First-principles data

Crystal  Space group  Case  Functional  Result  experimental value
Ti(IO₃)₄  P1̄, no. 2  -  r2SCAN+rVV10  net moment 0.00 μB per atom  -
AlMo(PO4)3  P21/c  -  hybrid DFT (HSE06)  theoretical band gap 2.82 eV  -
Cs₅As₃O₁₀  P2₁2₁2₁, no. 19  -  r2SCAN+rVV10  energy of formation -1.84 eV per atom  -
Be2NiAl2GeO8  P21/m  -  r2SCAN+U  shear modulus 139 GPa; Young's modulus 345 GPa  -
Ta₃Co₁₆  P6₃/m, no. 176  -  DFT (r2SCAN)  shear modulus 74 GPa; Young's modulus 199 GPa  -
InSbO₂F₄  C2/m, no. 12  -  r2SCAN+rVV10  density 5.10 g/cm³; cohesive energy 4.01 eV/atom  -
YCu₄P₂  R3̄m, no. 166  -  DFT (r2SCAN)  density 6.73 g/cm³; cohesive energy 4.34 eV/atom; states at Fermi level 0.146 per eV per atom  -
La2AlRhO6  P21/c  (010) surface  DFT (r2SCAN)  surface energy 1.59 J/m²  -
cubic CuFe₂O₄  -  -  DFT (r2SCAN)  shear modulus 46 GPa; Young's modulus 126 GPa  CuFe2O4 (phase not stated): Young's modulus = 150 GPa (298 K, approximate)
Hf₂Pd₄Pt₉  P6₃/mcm, no. 193  pH: 14  a Pourbaix diagram (r2SCAN, with tabulated energies of ions and oxides)  driving force to decompose in water at pH 14 and 0 V 0.29 eV per atom; share of its atoms other than O and H that dissolve or leave as gas at pH 14 and 0 V 0.00 %; volume of the solids with oxygen that it turns into at pH 14 and 0 V, over its own 0.3  -
CaAu₃Al₇  R3̄c, no. 167  -  DFT (r2SCAN)  theoretical band gap 0.00 eV  -
pure-silica chabazite (SiO₂)  R3̄m, no. 166  -  DFT (r2SCAN)  energy of formation -3.00 eV per atom  SiO2 (quartz, P3121): formation enthalpy = -914.4 kJ/mol (298 K)